{"compound": "tetragonal MoZrN(100) slab", "space_group": "#129", "system": "8.0 Å thick", "method": "r2SCAN", "surface formation energy [J m⁻²]": 3.09}
{"compound": "tetragonal ZnBaGe3(100) slab", "space_group": "#107", "system": "7.1 Å thick", "method": "EV93", "WF [eV]": 2.99}
{"compound": "rhombohedral Mo2SSe2Te", "space_group": "#160", "system": "neutral point defect Va_Te, 24-atom host supercell, chemical potentials taken from the elemental phases", "method": "rVV10", "defect formation energy [eV]": 1.76}
{"compound": "tetragonal CuNiMg4", "space_group": "#124", "method": "LDA", "remark": "doubtful: it includes the strain energy of another functional's geometry", "formation energy from the elements [eV atom⁻¹]": -0.13}
{"compound": "monoclinic CoMg4(001) slab", "space_group": "#15", "system": "15.6 Å thick", "method": "r2SCAN", "remark": "doubtful: it includes the strain energy of another functional's geometry", "surface formation energy [J m⁻²]": 0.96}
{"compound": "tetragonal CoMgB", "space_group": "#129", "system": "neutral point defect Va_Mg, 24-site supercell", "method": "r2SCAN", "average displacement of first-nearest-neighbor atoms away from the defect site [angstrom]": -0.008, "maximum displacement of a host atom from its unrelaxed position [angstrom]": 0.148}
{"compound": "tetragonal PdRuSc2(110) slab", "space_group": "#123", "system": "4.6 Å thick", "method": "r2SCAN+SOC", "surface formation energy [J m⁻²]": 1.70}
{"compound": "Zr2Ti2MoC4", "space_group": "Cm", "method": "PBEsol", "volume [Å^3/atom]": 12.2}
{"compound": "chalcopyrite zinc tin diarsenide", "experiment": "volume = 25.04 Å³/atom (diffraction)", "method": "r2SCAN", "volume [Å^3/atom]": 25.2}
{"compound": "trigonal Cu3Co2Zr3", "space_group": "#157", "system": "neutral point defect Cu_Zr, 24-site supercell", "method": "rev-vdW-DF2", "density of states within about 0.4 eV of the Fermi energy [states/eV per atom]": 0.759}
{"compound": "fluorite neptunia(111) slab", "system": "12.3 Å thick", "method": "PBEsol", "mean nearest-neighbour distance [angstrom]": 2.288, "slab thickness d between the centres of the outermost atoms [angstrom]": 10.70, "min. internuclear distance [angstrom]": 2.276}
{"compound": "monoclinic GaPt2Zr2(100) slab", "space_group": "#15", "system": "17.7 Å thick", "method": "MS-PBEl", "density of states within about 0.2 eV of the Fermi energy [states/eV per atom]": 0.767}
{"compound": "Pb3SSeTe", "space_group": "C2/m", "system": "(100) surface, 13.0 Å film", "method": "optB86b-vdW", "calculated band gap [eV]": 0.65}
{"compound": "monoclinic Pb4S3Te", "space_group": "#8", "system": "neutral point defect H_i, 32-atom host supercell, chemical potentials taken from the elemental phases", "method": "r2SCAN+rVV10", "defect formation energy [eV]": 1.03}
{"compound": "Ta5Ru7", "space_group": "P-3m1", "method": "r2SCAN", "formation energy from the elements [eV atom⁻¹]": -0.15}
{"compound": "orthorhombic Al3Gd2LaF18", "space_group": "#71", "method": "r2SCAN", "formation energy from the elements [eV atom⁻¹]": -4.08}
{"compound": "monoclinic Ga8Cu4Y", "space_group": "#12", "system": "neutral point defect C_i, 26-atom host supercell, chemical potentials taken from the elemental phases", "method": "LDA", "remark": "doubtful: it includes the strain energy of another functional's geometry", "defect formation energy [eV]": 2.33}
{"compound": "α-NiK3O2", "method": "MVS", "largest single-site spin moment (m_max) [μB]": 0.894}
{"compound": "tetragonal ZnHgTe2", "space_group": "#122", "method": "MS-B86bl", "remark": "doubtful: it includes the strain energy of another functional's geometry", "formation energy from the elements [eV atom⁻¹]": -0.32}
{"compound": "monoclinic Mo3HfS4Te2Se2", "space_group": "#8", "method": "HSE06", "density of states within about 0.4 eV of the Fermi energy [states/eV per atom]": 0.225}
{"compound": "tetragonal SnCuHf", "space_group": "#139", "system": "point defect Bi_Sn, 1 of 10 replaced", "method": "HSE06", "substitution energy E_sub [eV]": 0.60}
{"compound": "monoclinic Sn3Au3Ca(010) slab", "space_group": "#11", "system": "9.4 Å thick", "method": "PBEsol", "surface formation energy [J m⁻²]": 0.71}
{"compound": "tetragonal AgZrHf", "space_group": "#123", "method": "MACE-MPA-0 (machine-learned potential)", "volume [Å^3/atom]": 21.0}
{"compound": "ZnPd2Ta", "system": "slab cut parallel to the (110) plane, ≈8-Å-thick layer", "method": "PBEsol", "cell length a [angstrom]": 3.980, "unit cell dimension b [angstrom]": 7.437, "mean nearest-neighbour distance [angstrom]": 2.654, "thickness between the outermost atoms [angstrom]": 6.201}